{"formula": "tetragonal Ti₂WAl intermetallic", "sg": "No. 123", "xc": "GGA-PBEsol", "mean atomic volume [Å3/atom]": 15.8}
{"formula": "tetragonal magnesium lead zinc selenide (MgPb₂ZnSe₄)", "sg": "No. 111", "xc": "GLLB-SC", "harmonic mean of the directional hole effective masses [m_0]": 0.538}
{"formula": "orthorhombic K₂AuBi intermetallic", "sg": "No. 63", "xc": "r²SCAN", "frequency of the highest optical mode at Γ in the computed cell [cm-1]": 151.7}
{"formula": "Ge3SSe2", "sg": "C2/c", "xc": "PET-OMAD-S (machine-learned potential)", "mean atomic volume [Å3/atom]": 20.7}
{"formula": "monoclinic AuO₂Sb", "sg": "No. 11", "xc": "GGA-PBEsol", "harmonic mean of the directional hole effective masses [m_0]": 1.415, "Hill-averaged shear modulus G_H [GPa]": 15.43, "E_VRH [GPa]": 41.82, "frequency of the highest optical mode at Γ in the computed cell [cm-1]": 597.6, "polycrystalline Poisson's ratio ν (Hill average)": 0.355, "polycrystalline P-wave velocity [km/s]": 2.732}
{"formula": "monoclinic Cd₂Pb₂SeTe₃", "sg": "No. 6", "xc": "r²SCAN+rVV10", "mean atomic volume [Å3/atom]": 34.0}
{"formula": "rhombohedral In₂SSe", "sg": "No. 160", "xc": "MACE-MPA-0 (machine-learned potential)", "remark": "without LO-TO splitting", "highest optical phonon frequency at Γ [cm-1]": 226}
{"formula": "monoclinic Ni₂Cu₃Al₂ intermetallic", "sg": "No. 12", "xc": "BEEF-vdW", "DOS within ~0.4 eV of E_F [states/eV per atom]": 0.423}
{"formula": "MgLaRhGe2", "sg": "I-4m2", "xc": "LDA (VWN)", "DOS within ~0.2 eV of E_F [states/eV per atom]": 0.458}
{"formula": "Na2AgPoF", "sg": "P4/mmm", "xc": "PBEsol+SOC", "remark": "doubtful: it includes the strain energy of another functional's geometry", "Na₃PoF–Ag₃PoF mixing energy (Pm-3m endmembers as reference) [meV per atom]": -44.88}
{"formula": "tetragonal Mg₂ZnCdIn₂ intermetallic", "sg": "No. 115", "xc": "HSE12s", "remark": "doubtful: the cell and its end members may not have kept one structure", "MgZnIn–MgCdIn mixing energy (F-43m endmembers as reference) [meV per atom]": -3.400}
{"formula": "cubic potassium tin hydride (K₂SnH₆)", "sg": "No. 225", "xc": "r²SCAN0", "calculated smallest valence-to-conduction band gap at the same k-point [eV]": 3.625}
{"formula": "Pt2Ge", "sg": "I4/mmm", "xc": "r²SCAN", "mean atomic volume [Å3/atom]": 16.6}
{"formula": "RbCdIrBr4Cl2", "sg": "C2", "xc": "HISS", "bulk elastic modulus [GPa]": 17}
{"formula": "rhombohedral KNO₃", "sg": "No. 160", "case": "+0.5% (10-10) biaxial strain", "xc": "GGA-PBEsol", "remark": "without LO-TO splitting", "highest optical phonon frequency at Γ [cm-1]": 1380}
{"formula": "orthorhombic Cd₃STe₃Zn", "sg": "No. 25", "case": "uniaxial strain ε = +2% along [001]", "xc": "PBEsol+D3", "calculated smallest valence-to-conduction band gap at the same k-point [eV]": 0.491}
{"formula": "NiZnAl", "sg": "P42/mmc", "xc": "SevenNet-0 (machine-learned potential)", "Hill-averaged shear modulus G_H [GPa]": 33.57, "E_VRH [GPa]": 91.05, "c11 [GPa]": 170.4, "c12 [GPa]": 51.82, "c13 [GPa]": 86.25, "c33 [GPa]": 162.4}
{"formula": "cubic HfPdAuGa intermetallic", "sg": "No. 216", "xc": "GGA-PBEsol", "mean atomic volume [Å3/atom]": 16.7}
{"formula": "rhombohedral Ga₂In₃P₂Sb₃", "sg": "No. 160", "case": "uniaxial strain ε = +0.5% along [0001]", "xc": "GGA-PBEsol", "remark": "without LO-TO splitting", "highest optical phonon frequency at Γ [cm-1]": 309}
{"formula": "trigonal indium aluminum nitride (InAlN₂)", "sg": "No. 156", "xc": "HSE06@PBE", "calculated smallest valence-to-conduction band gap at the same k-point [eV]": 2.052, "observed": "Al0.5In0.5N (alloy, wurtzite, P63mc): optical gap = 2.56 eV (film, sputtered on sapphire, degenerate n-type 10^20-10^21 cm-3, Burstein-Moss shifted)"}
{"formula": "rhombohedral Ba₂AgCuAl₆ intermetallic", "sg": "No. 166", "xc": "PET-OMat-S (machine-learned potential)", "lowest zone-center optical phonon frequency (negative if imaginary) [cm-1]": -64.84}
{"formula": "trigonal PdAuIn₂ intermetallic", "sg": "No. 164", "case": "+3% (0001) biaxial strain", "xc": "r²SCAN", "length of lattice vector a [angstrom]": 4.357, "lattice constant c [angstrom]": 5.387, "volumetric mass density [g cm⁻³]": 9.994, "average distance from each atom to its closest neighbor [angstrom]": 2.748, "shortest In–neighbor distance in the first coordination shell [angstrom]": 2.801, "d_max from In to its first coordination shell [angstrom]": 2.909}
{"formula": "M'-O₄TaY", "sg": "No. 13", "case": "(010) in-plane biaxial strain of -1.5%, no out-of-plane cell relaxation", "xc": "HSE", "calculated energy gap [eV]": 5.70, "observed": "unstrained O4TaY (P2/c): band gap = 5.1 eV (powder, absorption edge and luminescence excitation)"}
{"formula": "O₂Ti-II", "sg": "No. 60", "case": "-0.5% (001) biaxial strain", "xc": "r²SCAN", "strain energy E_s [meV per atom]": 0.591, "average in-plane stress (tensile positive) [GPa]": -1.877}